DFT results

## CaIn2O4 (Pnma)
r2SCAN results
gap slope with pressure: 32.4 meV/GPa
theoretical gap slope with log volume: -4.80 eV
theoretical least direct gap slope with log volume: -4.72 eV
hydrostatic bulk modulus: 148 GPa

## Sr2BiGaS5 (Cmc21)
r²SCAN+rVV10 results
gap slope with pressure: -24.0 meV/GPa
theoretical gap slope with log volume: 1.22 eV
theoretical least direct gap slope with log volume: 0.53 eV
hydrostatic bulk modulus: 50.8 GPa

## C10H8ClMnN3O2 (P-1)
r²SCAN+rVV10 results
gap slope with pressure: -113 meV/GPa
theoretical gap slope with log volume: 1.26 eV
theoretical least direct gap slope with log volume: 1.05 eV
log moment slope with log volume: 0.00
hydrostatic bulk modulus: 11.1 GPa

## Hg2O(NO3) (P21/c)
r²SCAN+rVV10 results
gap slope with pressure: -42.3 meV/GPa
theoretical gap slope with log volume: 1.59 eV
theoretical least direct gap slope with log volume: 1.59 eV
hydrostatic bulk modulus: 37.6 GPa

## Zn2PdF6 (P-31m)
r2SCAN results
gap slope with pressure: 4.3 meV/GPa
theoretical gap slope with log volume: -0.42 eV
theoretical least direct gap slope with log volume: -0.44 eV
log moment slope with log volume: -0.01
hydrostatic bulk modulus: 96.1 GPa

## Sr3Fe2(SeO3)6 (R-3c)
r²SCAN+U results
gap slope with pressure: 4.4 meV/GPa
theoretical gap slope with log volume: -0.22 eV
theoretical least direct gap slope with log volume: -0.42 eV
log moment slope with log volume: 0.00
hydrostatic bulk modulus: 50.4 GPa

## Ta6O13(TeO3)2 (P63/m)
r²SCAN+rVV10 results
gap slope with pressure: -8.6 meV/GPa
theoretical gap slope with log volume: 0.94 eV
theoretical least direct gap slope with log volume: 2.11 eV
hydrostatic bulk modulus: 109 GPa

## EuH2 (Pnma)
r2SCAN results
gap slope with pressure: -15.2 meV/GPa
theoretical gap slope with log volume: 0.68 eV
theoretical least direct gap slope with log volume: 0.63 eV
log moment slope with log volume: 0.00
hydrostatic bulk modulus: 44.8 GPa
measured: bulk modulus 39.9 GPa (powder, compression in helium)

## alluaudite NaFe3(PO4)3
r²SCAN+U results
gap slope with pressure: 10.0 meV/GPa
theoretical gap slope with log volume: -1.10 eV
theoretical least direct gap slope with log volume: -1.11 eV
log moment slope with log volume: 0.03
hydrostatic bulk modulus: 110 GPa

## Cs3LaY2S6 (C2/m)
r²SCAN+rVV10 results
gap slope with pressure: -35.9 meV/GPa
theoretical gap slope with log volume: 1.63 eV
theoretical least direct gap slope with log volume: 1.04 eV
hydrostatic bulk modulus: 45.3 GPa

## Sr3IrO6 (R-3)
r2SCAN results
gap slope with pressure: -10.6 meV/GPa
theoretical gap slope with log volume: 1.05 eV
theoretical least direct gap slope with log volume: 0.49 eV
log moment slope with log volume: 0.08
hydrostatic bulk modulus: 99.5 GPa

## CaBi2Al2O7 (R32)
r2SCAN results
gap slope with pressure: -29.7 meV/GPa
theoretical gap slope with log volume: 1.91 eV
theoretical least direct gap slope with log volume: 1.92 eV
hydrostatic bulk modulus: 64.4 GPa

## CuC4ONH7Cl (C2/m)
r²SCAN+rVV10 results
gap slope with pressure: -42.2 meV/GPa
theoretical gap slope with log volume: 0.59 eV
theoretical least direct gap slope with log volume: 0.40 eV
hydrostatic bulk modulus: 14.0 GPa

## C36H30N4 (P-1)
r²SCAN+rVV10 results
gap slope with pressure: 94.2 meV/GPa
theoretical gap slope with log volume: -0.95 eV
theoretical least direct gap slope with log volume: -0.95 eV
hydrostatic bulk modulus: 10.0 GPa

## NaV(HPO4)2 (C2/c)
r²SCAN+U results
gap slope with pressure: 4.1 meV/GPa
theoretical gap slope with log volume: -0.20 eV
theoretical least direct gap slope with log volume: -0.26 eV
log moment slope with log volume: 0.04
hydrostatic bulk modulus: 49.6 GPa

## Ca2ZnWO6 (C2/m)
r2SCAN results
gap slope with pressure: -10.0 meV/GPa
theoretical gap slope with log volume: 1.53 eV
theoretical least direct gap slope with log volume: 1.45 eV
hydrostatic bulk modulus: 153 GPa